Simulation summary

When MgSn2Se2Te (space group P3m1) is calculated with PET-OMAD-S (machine-learned potential), the shear modulus (Hill average) is 24.90 GPa, the Young's modulus (Hill average) is 63.87 GPa, the elastic constant C11 is 80.41 GPa, the elastic constant C12 is 29.61 GPa, the elastic constant C13 is 37.41 GPa and the elastic constant C33 is 70.60 GPa.

We ran HSE on Fe2IrAl3 (space group P4/mmm) and found that its density of states within about 0.4 eV of the Fermi level is 0.229 states/eV per atom, its spin polarisation near the Fermi level is -27.13 % and its largest spin moment on one atom is 2.681 μB.

When Fr3Cs3H2Br4 (space group C2/m) is calculated with PET-MAD-S 1.6 (machine-learned potential), the volume is 44 Å³/atom.

When Mg2Pb2SnS5 (space group R3m) (-2.4% [0001] uniaxial strain) is calculated with r²SCAN, the lowest optical phonon at the zone centre (negative if imaginary) is 35.45 cm⁻¹.

When NbVCo10 (space group C2/m) is calculated with GGA-PBEsol (remark: doubtful), the net magnetic moment is 0.8 μB/atom.

When Cd3HgSb4AsP3 (space group Cm) is calculated with MACE-MPA-0 (machine-learned potential), the volume is 26 Å³/atom.

When NaBiZr2O6 (space group R3) is calculated with SevenNet-0 (machine-learned potential), the shear modulus (Hill average) is 53.54 GPa, the Young's modulus (Hill average) is 135.8 GPa, the elastic constant C11 is 188.7 GPa, the elastic constant C12 is 77.34 GPa, the elastic constant C13 is 56.00 GPa and the elastic constant C33 is 138.3 GPa.

We ran B1WC on In2AlBAs4 (space group Amm2) and found that its volume is 22 Å³/atom.

When TaPt (space group P4/mmm) is calculated with r²SCAN, the volume is 16 Å³/atom.

When Mn2Pb3Se2Te3 (space group R3m) is calculated with GGA-PBEsol (remark: not the ground state), the lowest optical phonon at the zone centre (negative if imaginary) is 35.44 cm⁻¹.

We ran PET-OMat-S (machine-learned potential) on LaAgCdSb2 (space group P3m1) (remark: doubtful: the cell is unstable against strain in DFT) and found that its elastic constant C11 is 80.82 GPa, its elastic constant C12 is 33.27 GPa, its elastic constant C13 is 32.49 GPa, its elastic constant C33 is 72.81 GPa and its elastic constant C44 is -4.56 GPa.

We ran PET-OMat-S (machine-learned potential) on AlB3N3P (space group Cm) (remark: without LO-TO splitting) and found that its highest zone-center phonon frequency is 1331 cm-1.

Experiment gives unstrained Pd (Fm-3m) a volume of 14.75 Å³/atom (diffraction). We ran rMS-RPBEl on Pd (space group Fm-3m) (+1.5% biaxial strain in the (111) plane) and found that its volume is 15 Å³/atom.

We ran r²SCAN on MoPt2 (space group Immm) (-3% [010] uniaxial strain, lateral dimensions fixed) and found that its density of states within about 0.2 eV of the Fermi level is 0.575 states/eV per atom, its mean Fermi velocity is 5.523 10⁵ m/s, its energy relative to the unstrained cell is 19.49 meV/atom and its uniaxial stress, positive in tension is -14.28 GPa.

When ZnAg (space group R-3m) (lattice parameters set to AuAg values) is calculated with GGA-PBEsol, the resistivity times mean free path, ρλ (in the basal plane) is 8.806 10⁻¹⁶ Ω m² and the resistivity times mean free path, ρλ (along c) is 8.727 10⁻¹⁶ Ω m².

In experiments on SrO (Fm-3m), the band gap is 5.8 eV. When strontia (space group P6_3/mmc) (initial structure: wurtzite) is calculated with r²SCAN, the computed band gap is 3.0 eV.

We ran r²SCAN on Cu3Si2 (space group R-3m) and found that its formation energy is 0.1 eV/atom.

We ran LDA on MgCdZn5Se7 (space group R3m) (remark: doubtful: it includes the strain energy of another functional's geometry) and found that its formation energy is -0.7 eV/atom.

We ran GGA-PBEsol on Ti3Mo3Si4 (space group Amm2) and found that its volume is 14 Å³/atom.

When ZnSe0.5Te0.5 (alloy, F-43m) at ambient pressure is measured, the band gap is 2.12 eV. We ran RS-DDH on ordered ZnSe0.5Te0.5 (space group P3m1) (under an applied pressure of 1 GPa) and found that its computed band gap is 1.5 eV.

When NbCo2Cu (space group Immm) is calculated with vdW-DF3-opt1, the density of states within about 0.4 eV of the Fermi level is 0.583 states/eV per atom.

We ran LDA on Rb2NaInI4 (space group P2/m) (remark: doubtful: it includes the strain energy of another functional's geometry) and found that its formation energy is -1.4 eV/atom.

We ran GGA-PBEsol on InGa2AlSb4 (space group P-42m) and found that its lowest optical phonon at the zone centre (negative if imaginary) is 41.78 cm⁻¹.

We ran GGA-PBEsol on BaSrCd2O2S2 (space group P3m1) and found that its hole mass (harmonic mean over directions) is 0.542 m_e, its shear modulus (Hill average) is 23.11 GPa, its Young's modulus (Hill average) is 61.44 GPa, its elastic constant C11 is 98.81 GPa and its elastic constant C12 is 50.81 GPa.

We ran vdW-DF3-opt1 on Ba3La (space group P-6m2) (lattice parameters set to Ba3Sr values) and found that its density of states within about 0.2 eV of the Fermi level is 1.598 states/eV per atom.

We ran SCAN+rVV10 on barium monoxide (space group P6_3/mmc) and found that its volume is 25 Å³/atom.

We ran HISS+SOC on La2AsTe (space group P4/mmm) and found that its computed band gap is 0.0 eV.

When MgZrRhCu (space group F-43m) is calculated with r²SCAN, the formation energy is -0.4 eV/atom.

We ran HSE12 on In2Ga2N3Sb (space group R3m) and found that its computed band gap is 0.0 eV.

In the lab, unstrained VPd3 (I4/mmm) shows a volume of 14.34 Å³/atom (diffraction). We ran GGA-PBEsol on D022 VPd3 (under biaxial strain of +2% in the (001) plane) and found that its volume is 14 Å³/atom.

We ran PET-MAD-S 1.6 (machine-learned potential) on TiRh7 (space group Fm-3m) (remark: without LO-TO splitting) and found that its highest zone-center phonon frequency is 255 cm-1.

When RbKAgRhH6 (space group P3m1) is calculated with r2SCAN+D3(BJ)-ATM+SOC (remark: doubtful), the hole mass (harmonic mean over directions) is 1.532 m_e.